Computed values

optB88-vdW run on Mg₃Zn₄O₇ [R3m] finished: mean electron effective mass = 0.26 electron masses
r2SCAN run on Y3AgAl3Ge2 [P-62m] finished: formation energy = -0.69 eV per atom
optPBE-vdW run on KAlPH [P6₃mc] finished: formation energy = -0.61 eV per atom
PBEsol run on B3 MgSe, -1.5% biaxial strain in the (110) plane finished: energy relative to the unstrained cell = 2.744 meV/atom, mean in-plane stress, positive in tension = -1.083 GPa
MACE-MPA-0 (machine-learned potential) run on NaO₂Cl [C2/c], +0.5% uniaxial strain along [001] finished: energy relative to the unstrained cell = 0.047 meV/atom, uniaxial stress, positive in tension = 0.184 GPa
r2SCAN run on CaGa2S2Se2 [Cccm], on the lattice of SrGa2S2Se2 (remark: without LO-TO splitting) finished: highest zone-center phonon frequency = 370 cm⁻¹
HSE06+D3(BJ) run on Ca4I5Cl3 [Cm] finished: bulk modulus = 17 GPa
LDA run on ZrInSb₂ [Amm2] finished: volume = 23.8 Å³ per atom
optPBE-vdW run on Au₄Al [I4/m] finished: formation energy = -0.20 eV per atom
HSE06 run on CuAg₂C₃N₃S₃ [Cm] finished: volume = 21.5 Å³ per atom
MACE-MPA-0 (machine-learned potential) run on Hf5ZrO6 [P-6] finished: volume = 12.8 Å³ per atom
PBEsol+DMFT run on Ba₂CrSbO₆ [Fm3̄m], +0.75% biaxial strain in the (111) plane finished: calculated band gap = 1.86 eV
SCAN+rVV10 run on KAgZrF₆ [P312] finished: volume = 17.5 Å³ per atom
r2SCAN run on TiAl3-type Pd₃In, +1% biaxial strain in the (110) plane (remark: without LO-TO splitting) finished: highest zone-center phonon frequency = 194 cm⁻¹
GW (G0W0@PBEsol) run on SnGeHfO₆ [P312] finished: calculated smallest direct gap = 3.504 eV
HSE06 run on WPd₃ [I4/mmm] finished: lowest optical phonon at the zone centre (negative if imaginary) = 118.4 cm⁻¹
r2SCAN+rVV10 run on cinnabar (HgS) [P3221] finished: formation energy = -0.30 eV per atom [expt.: formation enthalpy = -58.16 kJ/mol (298 K, red form)]
r2SCAN run on Ti₃Cu [Fm3̄m] (remark: doubtful: the cells may be in different spin or electronic states, so their differences needn't come from the stated change) finished: volume = 16.1 Å³ per atom [expt.: Ti3Cu (P4/mmm): volume = 15.53 Å³/atom (diffraction)]
r2SCAN run on BaCaBiF [P4/nmm] finished: volume = 30.6 Å³ per atom
r2SCAN run on Ag₂Al₂SO₃ [Pc] finished: volume = 14.6 Å³ per atom
MACE-MPA-0 (machine-learned potential) run on In3AlAsSb3 [R3m] finished: elastic constant C44 = 16.71 GPa, Poisson's ratio (Hill average) = 0.311, Vickers hardness (empirical estimate) = 2.904 GPa, longitudinal speed of sound in a polycrystal = 3.704 km/s, transverse speed of sound in a polycrystal = 1.938 km/s, elastic Debye temperature = 201.4 K
r2SCAN run on Hf2Zr2CN3 [Pmm2] finished: density = 10.21 g/cm³, mean distance to the nearest neighbour = 2.276 Å, lattice constant a = 3.243 Å, lattice constant b = 4.580 Å, lattice constant c = 6.496 Å, mean distance from the Zr site to its 6 nearest neighbours = 2.307 Å
PBEsol run on Ta₄Ti₃ [P6/mmm] finished: calculated band gap = 0.00 eV
GLLB-SC run on MgCd₃Se₂Te₂ [Cmm2] finished: calculated smallest direct gap = 1.827 eV
PET-OMAD-S+D3(BJ) (machine-learned potential) run on GaAl5N6 [P31m] finished: volume = 10.4 Å³ per atom
r2SCAN+rVV10 run on AlSnTe3 [P-31m] finished: calculated band gap = 0.78 eV
r2SCAN run on Lu2SbTe [R3m] finished: volume = 28.1 Å³ per atom
HISS run on Sc₂Mn₃Sn [C2/m] finished: calculated band gap = 0.00 eV
PBEsol run on Ag₂In₃ [P3̄m1] (remark: without LO-TO splitting) finished: highest zone-center phonon frequency = 138 cm⁻¹
PBEsol run on Mg₂Cd₃ZnTe₆ [P4̄m2] finished: formation energy = -0.52 eV per atom
PET-OMat-S (machine-learned potential) run on AlNiP [I4/mmm] finished: lowest optical phonon at the zone centre (negative if imaginary) = 90.11 cm⁻¹
PBEsol run on Cs2KRbTe2 [P-4m2] finished: lowest optical phonon at the zone centre (negative if imaginary) = 35.83 cm⁻¹, mean electronic relative permittivity = 3.601, long-wavelength refractive index (mean over directions) = 1.898, birefringence (extraordinary less ordinary index) = 0.000